Computed values

| compound | symmetry | theory | remark | net magnetization [μB per atom] | observed |
|---|---|---|---|---|---|
| HgBeTe2 | I-42d | HSEsol | - | 0.0 | - |
| NdSb | Fm-3m | r2SCAN+rVV10 | 4f moments left out | 0.0 | saturation moment per atom = 1.405 μB (single crystal, in a saturating field, 1.8 K, high-field magnetization) |
| Cs<sub>5</sub>BiO | Immm, no. 71 | r2SCAN+rVV10 | - | 0.0 | - |
| ReO3-type AlF<sub>3</sub> | - | r2SCAN | - | 0.0 | - |
| NbCuSi | P4/nmm | r2SCAN | - | 0.0 | - |
| Y<sub>2</sub>Zn<sub>2</sub>Te | P-6m2, no. 187 | r2SCAN+rVV10 | - | 0.0 | - |
| ErZnIn | P6<sub>3</sub>/mmc, no. 194 | r2SCAN | 4f moments left out | 0.0 | - |
| ZrV<sub>2</sub>H<sub>4</sub> | I4<sub>1</sub>/a, no. 88 | r2SCAN | the magnetic order is undecided | 0.0 | - |
| MnNi6Zn | Fm-3m | r2SCAN | - | 0.8 | - |
| YSc<sub>2</sub>S<sub>4</sub> | Cmmm, no. 65 | r2SCAN | - | 0.0 | - |
| zinc blende CdTe | F-43m, no. 216 | HSEsol | - | 0.0 | - |
| BaMg2Cu | Cmcm | r2SCAN | - | 0.0 | - |
| BeZnGe2Sb4 | I-42m | HSEsol | - | 0.0 | - |
| In8S | I4/mmm | r2SCAN | - | 0.0 | - |
| Ni<sub>4</sub>AlSi<sub>3</sub> | R3, no. 146 | PBEsol | - | 0.0 | - |
| BiAsSe<sub>3</sub> | Pnma, no. 62 | HSE06+D3 | - | 0.0 | - |
| Fe<sub>2</sub>Si | P-3m1, no. 164 | r2SCAN+rVV10 | - | 0.0 | - |
| Bi24O33(PO4)2 | P222 | r2SCAN | - | 0.0 | - |
| In<sub>2</sub>(CN<sub>2</sub>)<sub>3</sub> | R-3c, no. 167 | HSE06 | - | 0.0 | - |
| Ca<sub>4</sub>As<sub>2</sub>O<sub>9</sub> | P-3c1, no. 165 | r2SCAN | - | 0.0 | - |
| LiSc2Pt2 | P4/mbm | r2SCAN | - | 0.0 | - |
| Ho<sub>2</sub>HgPb<sub>3</sub> | Amm2, no. 38 | r2SCAN | 4f moments left out | 0.0 | - |
| bunsenite (NiO) | - | r2SCANh | - | 0.0 | - |
| Hf5Al2C3 | R-3m | PBEsol | - | 0.0 | - |
| YRh<sub>6</sub>P<sub>4</sub> | P-6, no. 174 | r2SCAN | - | 0.0 | - |
| RaMn2As2 | I4/mmm | r2SCAN | - | 0.0 | - |
| La<sub>2</sub>TeI<sub>2</sub> | R-3m, no. 166 | rev-vdW-DF2 | - | 0.0 | - |
| LiMgAlH<sub>6</sub> | P321, no. 150 | r2SCAN | - | 0.0 | - |
| Mg3Hg2Se5 | Imm2 | r2SCAN | - | 0.0 | - |
| YPd<sub>2</sub>Si<sub>2</sub> | I4/mmm, no. 139 | PBEsol | - | 0.0 | - |
| Al<sub>2</sub>TeS<sub>2</sub> | I4<sub>1</sub>md, no. 109 | r2SCAN+rVV10 | - | 0.0 | - |
| CuMgVO<sub>4</sub> | Cmcm, no. 63 | r2SCAN | - | 0.0 | - |